First-principles data

lithium metaarsenate (space group No. 161), (022̄1) slab by DFT (r2SCAN) → surface energy γ 0.80 J/m2
Lu₂ZnSe₄ (space group No. 186), neutral V_Se, Se-rich limit by r²SCAN+rVV10 → formation energy 3.91 eV
In₃AlF₆ (space group No. 71) by hybrid DFT (HSE06) → computed E_g^dir 3.94 eV
DyGaO3 (space group Fddd) by DFT (r2SCAN) → G 77 GPa, Young's modulus of elasticity 200 GPa
InAl₂N₃ (space group No. 36) by DFT (r2SCAN) → V/N 11.8 A^3/atom
pyrite-type silica by hybrid DFT (HSE06) → computed E_g^dir 6.46 eV [experiment: SiO2 (P42/mnm): optical gap = 8.75 eV (single crystal, 290 K, optical absorption threshold)]
Sc₄Ta₂N₇ (space group No. 139) by r²SCAN+rVV10 → bulk modulus K 243 GPa
Cs₃LiGe₄O₁₀ (space group No. 113), (001) slab by DFT (r2SCAN) → IP 4.88 eV
CaY₃MgInSe₈ (space group No. 26) by hybrid DFT (HSE06) → computed VBM–CBM gap 2.72 eV
Li₂NpGe₂ (space group No. 139) by DFT (r2SCAN) → crystallographic density D_x 6.91 g/cm^3, energy relative to competing phases 12 meV/atom, cohesive energy per atom 3.56 eV per atom, total DOS at the Fermi energy 0.26 per eV per atom
Na₂La₂Mn₂AlO₁₀ (space group No. 139) by DFT (r2SCAN) → G 72 GPa, Young's modulus of elasticity 184 GPa
Ta₄Nb₄InSe₃ (space group No. 99) by optB88-vdW → V/N 19.1 A^3/atom